First-principles data

With DFT-r2SCAN, we obtain for B2 Cr1 O6 Sc1 in No. 148 a maximum on-site magnetic moment of 2.46 μB, a magnetization of 0.37 T and an energetic preference for ferromagnetism over the lowest-lying alternative ordering of 0.0 meV per magnetic atom.

Calculations on CrF4 in I41md with DFT-r2SCAN yield a maximum on-site magnetic moment of 1.53 μB, a magnetization of 0.00 T and an energetic preference for ferromagnetism over the lowest-lying alternative ordering of -16 meV per magnetic atom.

Calculations on Li9V15O32 in P-1 with r2SCAN+U (remark: the magnetic order is undecided) yield a maximum on-site magnetic moment of 1.43 μB, a magnetization of 0.25 T and an energetic preference for ferromagnetism over the lowest-lying alternative ordering of -2 meV per magnetic atom.

Calculations on Co1 Ge1 Rh2 in No. 139 with DFT-PBEsol yield a maximum on-site magnetic moment of 1.65 μB, a magnetization of 0.49 T, a magnitude of the spin polarization at the Fermi level of 49 % and an energetic preference for ferromagnetism over the lowest-lying alternative ordering of 74 meV per magnetic atom.

Calculations on Cu2 F6 Na1 in No. 74 with DFT-r2SCAN yield a maximum on-site magnetic moment of 1.04 μB, a magnetization of 0.02 T, a magnitude of the spin polarization at the Fermi level of 30 % and an energetic preference for ferromagnetism over the lowest-lying alternative ordering of -52 meV per magnetic atom.

Calculations on L12 Fe3Ga with DFT-PBE yield a maximum on-site magnetic moment of 2.39 μB, a magnetization of 1.66 T, a magnitude of the spin polarization at the Fermi level of 40 % and an energetic preference for ferromagnetism over the lowest-lying alternative ordering of 139 meV per magnetic atom. As measured, Fe3Ga (Fm-3m) has an ordered moment of 1.7 μB (for Fe).

Calculations on Cl6 Gd1 Rb3 in No. 167 with r2SCAN+rVV10 (remark: the magnetic order is undecided) yield a maximum on-site magnetic moment of 6.94 μB, a magnetization of 0.24 T and an energetic preference for ferromagnetism over the lowest-lying alternative ordering of 0.0 meV per magnetic atom.

With DFT-r2SCAN, we obtain for Li3Ba2Mn3As5 in I-4m2 a maximum on-site magnetic moment of 4.13 μB, a magnetization of 0.53 T, a magnitude of the spin polarization at the Fermi level of 100 % and an energetic preference for ferromagnetism over the lowest-lying alternative ordering of 4.7 meV per magnetic atom.

Calculations on cupric sulfate in No. 63 with r2SCAN+rVV10 yield a maximum on-site magnetic moment of 0.72 μB, a magnetization of 0.00 T and an energetic preference for ferromagnetism over the lowest-lying alternative ordering of -13 meV per magnetic atom. As measured, CuSO4 (Pnma) has an ordered moment of 1 μB (powder, for Cu, neutron diffraction).

Calculations on lithium nickel dioxide in No. 88 with r2SCAN+U yield a maximum on-site magnetic moment of 0.99 μB, a magnetization of 0.00 T and an energetic preference for ferromagnetism over the lowest-lying alternative ordering of -3 meV per magnetic atom.

Calculations on LuVF6 in Imma with r2SCAN+U (remark: the magnetic order is undecided) yield a maximum on-site magnetic moment of 1.55 μB, a magnetization of 0.14 T and an energetic preference for ferromagnetism over the lowest-lying alternative ordering of 0.0 meV per magnetic atom.

With DFT-r2SCAN, we obtain for Be1 Co1 Mo1 in No. 63 a maximum on-site magnetic moment of 1.62 μB, a magnetization of 0.64 T, a magnitude of the spin polarization at the Fermi level of 39 % and an energetic preference for ferromagnetism over the lowest-lying alternative ordering of 59.8 meV per magnetic atom.

Calculations on Co2 La1 in No. 160 with DFT-r2SCAN yield a maximum on-site magnetic moment of 1.65 μB, a magnetization of 0.00 T, a magnitude of the spin polarization at the Fermi level of 0.0 % and an energetic preference for ferromagnetism over the lowest-lying alternative ordering of -44 meV per magnetic atom.

Calculations on Bi1 Mn1 Rh2 in No. 225 with DFT-r2SCAN yield a maximum on-site magnetic moment of 4.18 μB, a magnetization of 1.02 T, a magnitude of the spin polarization at the Fermi level of 13 % and an energetic preference for ferromagnetism over the lowest-lying alternative ordering of 51 meV per magnetic atom.

With DFT-r2SCAN, we obtain for lead copper vanadate hydroxide in No. 62 a maximum on-site magnetic moment of 0.67 μB, a magnetization of 0.00 T and an energetic preference for ferromagnetism over the lowest-lying alternative ordering of -7 meV per magnetic atom.

Calculations on As2 Cu3 Mn3 Si1 in No. 189 with DFT-r2SCAN yield a maximum on-site magnetic moment of 3.95 μB, a magnetization of 0.00 T, a magnitude of the spin polarization at the Fermi level of 0.0 % and an energetic preference for ferromagnetism over the lowest-lying alternative ordering of -178 meV per magnetic atom.